Computed values

With HSE06, we obtain for InHTe in P213 a calculated electronic band gap of 3.0 eV.
Calculations on Fe2NaO2N in P21 with r2SCAN yield a calculated electronic band gap of 1.5 eV.
Calculations on CaMoO4 in P4/nbm with r2SCAN yield a calculated electronic band gap of 3.3 eV. In the lab, CaMoO4 (I41/a) shows a band gap of 3.87 eV (powder, optical band gap).
With HSE06, we obtain for B4 MgS a calculated electronic band gap of 4.5 eV.
With HSE06, we obtain for PdAgBr5 in P-1 a calculated electronic band gap of 0.5 eV.
With r2SCAN+U, we obtain for CoFeVO4 in Imma a calculated electronic band gap of 0.7 eV.
Calculations on Y2CaO4 in Fd-3m with HSE06 yield a calculated electronic band gap of 5.8 eV.
Calculations on Be2CaAs2 in P-3m1 with r2SCAN+rVV10 yield a calculated electronic band gap of 0.9 eV.
Calculations on BeAl2O4 in R3m with PBE0 yield a calculated electronic band gap of 9.4 eV. Experimentally, BeAl2O4 (chrysoberyl, Pnma) has a band gap of 9.0 eV (single crystal).
Calculations on Ir3SbS4 in Cc with HSE06 yield a calculated electronic band gap of 1.6 eV.
Calculations on B2O3 in C2 with DD-r2SCANH yield a calculated electronic band gap of 12.3 eV. In the lab, B2O3 (α, hexagonal, P3121) shows a band gap of 9.0 eV.
Calculations on Ti3Zr3B2S4 in P-6m2 with r2SCAN yield a calculated electronic band gap of 0.0 eV.
With GW (G₀W₀@r2SCAN), we obtain for BiSrLi in P63/mmc (start: r²SCAN) a calculated electronic band gap of 1.6 eV.
With r2SCAN+U, we obtain for Sr4Fe2Ga2O11 in Cmmm a calculated electronic band gap of 0.8 eV.
Calculations on Heusler AlZrCu2 with PBE yield a calculated electronic band gap of 0.0 eV.
Calculations on AuBa2I5 in C2/m with HSE06 yield a calculated electronic band gap of 4.2 eV.
With r2SCAN+rVV10, we obtain for Bi8Se9 in R-3m a calculated electronic band gap of 0.0 eV.
With r2SCAN+U, we obtain for MnCO3 in P2/c a calculated electronic band gap of 4.2 eV.
With HSE06, we obtain for ZnCdSe2 in P-4m2 a calculated electronic band gap of 1.8 eV. Measurements on ZnCdSe2 (alloy, F-43m) find a band gap of 2.1 eV (experimental value quoted from Adachi's 2009 compilation).
With HSE06, we obtain for BaSb2O6 in P63/mcm a calculated electronic band gap of 4.7 eV.
With r2SCAN+rVV10, we obtain for VCrAsBr2 in P-3m1 a calculated electronic band gap of 0.6 eV.
Calculations on SnGe9 in I-4 with HSE06 yield a calculated electronic band gap of 0.5 eV. In experiments on Ge0.9Sn0.1 (alloy, Fd-3m), the smallest direct gap is 0.53 eV (film, 59 nm, 82 K, photovoltage spectroscopy).
With HSE06, we obtain for Rb2MgSnS4 in C2 a calculated electronic band gap of 3.6 eV.
With r2SCAN+rVV10, we obtain for NbCu2TlS4 in Ama2 a calculated electronic band gap of 1.7 eV.
Calculations on As4S in Cmcm with HSE06 yield a calculated electronic band gap of 1.0 eV.
Calculations on CaOHBr in P63mc with HSE06 yield a calculated electronic band gap of 5.8 eV.
Calculations on HgCl in Cmcm with HSE06 yield a calculated electronic band gap of 3.3 eV. Experimentally, HgCl (I4/mmm) has a band gap of 3.5 eV.
With HSE06, we obtain for Ba2AgSbO6 in I4/m a calculated electronic band gap of 1.8 eV.
With HSE06, we obtain for Rb3Cs3Se2S4 in P-62m a calculated electronic band gap of 2.1 eV.
With HSE06, we obtain for Cu2S in R-3m a calculated electronic band gap of 0.8 eV. Experiment gives Cu2S (chalcocite, orthorhombic) a band gap of 1.2 eV (direct).
With r2SCAN+U, we obtain for VMn2F6 in P312 a calculated electronic band gap of 2.0 eV.
Calculations on Sn2GeSi in I-42d with HSE06 yield a calculated electronic band gap of 0.6 eV.